Simulation summary

When antimony at the arsenic position in VPd$_{5}$As [P4/mmm] (1 in 4) is calculated with MGGAC, the density of electronic states g(E) within roughly 0.4 eV on either side of the Fermi level is 0.430 states/eV per atom, the spin polarisation in the vicinity of the Fermi level is 48.91 %, the total spin moment per cell is 8.666 μB and the max. atomic spin moment m$_{s}$ is 2.059 μB.
We ran GGA-PBEsol on a neutral indium vacancy in FeNi$_{2}$InC [P4/mmm] (30-atom cell) (remark: not the ground state; doubtful) and found that its density of electronic states g(E) within roughly 0.4 eV on either side of the Fermi level is 0.724 states/eV per atom.
When ScAu$_{4}$Zn$_{2}$Al [R$\bar{3}$m] is calculated with GGA-PBEsol, the density of electronic states g(E) within roughly 0.4 eV on either side of the Fermi level is 0.367 states/eV per atom.
We ran MS-B86bl on gold at the copper position (next to 8 Al, 4 Cu and 2 Ni) in PtNi$_{2}$Cu$_{3}$Al$_{6}$ [Fmm2] (1 in 6) and found that its density of electronic states g(E) within roughly 0.4 eV on either side of the Fermi level is 0.242 states/eV per atom.
We ran SG4 on gold at the nickel position in WNi$_{4}$ [C2/m] (1 in 24) and found that its density of electronic states g(E) within roughly 0.4 eV on either side of the Fermi level is 0.978 states/eV per atom.
When a neutral silicon-on-carbon antisite in GeSi$_{3}$C [R$\bar{3}$m] (40-atom cell) is calculated with GFN1-xTB (tight binding), the density of electronic states g(E) within roughly 0.4 eV on either side of the Fermi level is 0.098 states/eV per atom.
We ran GGA-PBEsol on TiAuZn2 [P4/mmm] and found that its density of electronic states g(E) within roughly 0.4 eV on either side of the Fermi level is 0.850 states/eV per atom.
When cadmium at the silver position (next to 6 Ag, 3 Co and 3 Ni) in Co$_{5}$Ni$_{3}$Ag$_{2}$ [P3m1] (25% Cd) is calculated with HSE12s, the density of electronic states g(E) within roughly 0.4 eV on either side of the Fermi level is 0.264 states/eV per atom, the spin polarisation in the vicinity of the Fermi level is -14.54 %, the total spin moment per cell is 27.68 μB and the max. atomic spin moment m$_{s}$ is 2.423 μB.
We ran WC on B2 RuAl [Pm-3m] and found that its density of electronic states g(E) within roughly 0.4 eV on either side of the Fermi level is 0.757 states/eV per atom.
When TiTa$_{5}$C$_{3}$ [R3] is calculated with AM05, the density of electronic states g(E) within roughly 0.4 eV on either side of the Fermi level is 0.511 states/eV per atom.
We ran HSE on gadolinium at the yttrium position (12-fold site) in Y$_{3}$Cu$_{4}$Si$_{4}$ [C2/m] (1 in 9) and found that its density of electronic states g(E) within roughly 0.4 eV on either side of the Fermi level is 0.181 states/eV per atom, its spin polarisation in the vicinity of the Fermi level is -1.27 %, its total spin moment per cell is 7.067 μB and its max. atomic spin moment m$_{s}$ is 7.106 μB.
We ran GGA-PBEsol on UPdSn [P6$_{3}$/mmc] and found that its density of electronic states g(E) within roughly 0.4 eV on either side of the Fermi level is 1.478 states/eV per atom, its spin polarisation in the vicinity of the Fermi level is 48.96 % and its max. atomic spin moment m$_{s}$ is 2.136 μB. Experiment gives UPdSn (antiferromagnetic phase, P63mc) an ordered moment of 2 μB (for U).
When As substituting for N (next to 3 Nb and 3 V) in Nb3V2N5 [P-6m2] (1 in 20) is calculated with r2SCAN+D3(BJ), the density of electronic states g(E) within roughly 0.4 eV on either side of the Fermi level is 0.188 states/eV per atom.
When a neutral tellurium vacancy (site 2 of 4) in Ba$_{2}$GeTe$_{5}$ [Cm] (32-atom cell) is calculated with r²SCAN, the density of electronic states g(E) within roughly 0.4 eV on either side of the Fermi level is 0.113 states/eV per atom.
When 4Hc-TaSe$_{2}$ [P6$_{3}$mc] is calculated with optB88-vdW, the density of electronic states g(E) within roughly 0.4 eV on either side of the Fermi level is 0.671 states/eV per atom.
We ran SOGGA on lanthanum at the erbium position in double perovskite Cs$_{2}$NaErCl$_{6}$ (1 in 4) (remark: doubtful: the cells may be in different spin or electronic states, so their differences needn't come from the stated change) and found that its density of electronic states g(E) within roughly 0.4 eV on either side of the Fermi level is 0.321 states/eV per atom.
We ran r²SCAN on a neutral silicon vacancy (next to 3 C) in Si$_{4}$C$_{3}$Ge [Pmn2$_{1}$] (32-atom cell) and found that its density of electronic states g(E) within roughly 0.4 eV on either side of the Fermi level is 0.108 states/eV per atom.
When cobalt at the copper position in NiCu$_{2}$Al$_{3}$ [P4/mmm] (1 in 8) is calculated with HSE, the density of electronic states g(E) within roughly 0.4 eV on either side of the Fermi level is 0.195 states/eV per atom.
When lanthanum at the calcium position in CaIn$_{2}$Ge$_{2}$ [P$\bar{3}$m1] (1 in 6) is calculated with GGA-PBEsol, the density of electronic states g(E) within roughly 0.4 eV on either side of the Fermi level is 0.228 states/eV per atom.
When a neutral carbon vacancy (site 1 of 4) in Hf$_{6}$TiC$_{7}$ [R$\bar{3}$m] (42-atom cell) is calculated with r2SCAN+SOC, the density of electronic states g(E) within roughly 0.4 eV on either side of the Fermi level is 0.152 states/eV per atom.
When gold at the niobium position (5-fold site) in tetragonal Nb$_{4}$N$_{3}$ (1 in 20) is calculated with HSE, the density of electronic states g(E) within roughly 0.4 eV on either side of the Fermi level is 0.308 states/eV per atom.
When chromium at the copper position in β-PdCu (1 in 16) is calculated with r2SCAN+rVV10 (remark: doubtful), the density of electronic states g(E) within roughly 0.4 eV on either side of the Fermi level is 0.667 states/eV per atom.
We ran GGA-PBEsol on nitrogen at the carbon position (next to 1 Si) in SnSi$_{4}$C$_{3}$Ge$_{2}$ [P3m1] (1 in 9) and found that its density of electronic states g(E) within roughly 0.4 eV on either side of the Fermi level is 0.236 states/eV per atom.
We ran r²SCAN on VCrGe$_{2}$O$_{8}$ [Imm2] and found that its density of electronic states g(E) within roughly 0.4 eV on either side of the Fermi level is 0.236 states/eV per atom, its spin polarisation in the vicinity of the Fermi level is 99.95 %, its arithmetic mean of the Voigt and Reuss shear moduli is 125.3 GPa, its modulus of elasticity (Hill average) is 322.0 GPa, its max. atomic spin moment m$_{s}$ is 2.199 μB and its excess enthalpy over a mechanical mixture of I41md CrGeO$_{4}$ and I41md VGeO$_{4}$ is 3.805 meV atom⁻¹.